| Compound | Symmetry | Case | Theory | Calculated band-gap energy [eV] | lab value |
|---|---|---|---|---|---|
| RuCr3 | Pm-3n | at the lattice parameters of Cr3Co | PBEsol | 0.00 | unstrained RuCr3 (Cr3Si type, Pm-3n): band gap 0 eV (a metal, no gap) |
| Zr2Hf2C2SeS | P3m1 | P3m1-type order, 5% pairs of dissimilar atoms | HSE06 | 0.00 | - |
| MnCl2 | P21 | on the lattice of CrCl2 | HISS | 5.74 | - |
| Cd5Se2Te3 | Immm | - | HSE06 | 0.00 | CdSe0.4Te0.6 (alloy): band gap 1.32 eV (minimum of gap versus composition) |
| Cu5Ni2Rh | C2/m | - | SCAN | 0.00 | - |
| In2Al2NPAs2 | Amm2 | - | HSE06 | 0.57 | - |
| PtRuCa2O6 | C2/m | - | PBEsol | 0.00 | - |
| chalcopyrite CdGeAs2 | I-42d | - | SCAN+rVV10 | 0.00 | band gap 0.57 eV |
| Ni5Cu5Co2 | C2/m | at the lattice parameters of Co2Pt5Ni5 | HSE06 | 0.00 | - |
| Sn3Si5 | Pmm2 | at the lattice parameters of Ge3Si5 | PBEsol | 0.00 | - |
| ZnCaSr4 | P4/mmm | (001) in-plane biaxial strain of -1.2% | PBEsol+D3(BJ) | 0.00 | - |
| GaScN2 | R-3m | at the lattice parameters of InGaN2 | WC | 1.34 | - |
| SnSr2H8 | C2/m | (001) in-plane biaxial strain of +1% | DD-r²SCANH | 4.02 | - |
| monoclinic Cu2SiS3 | - | (001) in-plane biaxial strain of -1.5% | HSE12 | 2.89 | unstrained Cu2SiS3 (Cc): band gap 2.56 eV (powder) |
| C52H32N6 | P-1 | pressurized to 1 GPa | optPBE-vdW | 1.39 | - |
| Ge6SSe3Te2 | P3m1 | (0001) plane strained biaxially by +3%, remaining dimensions unchanged | PBEsol | 0.44 | - |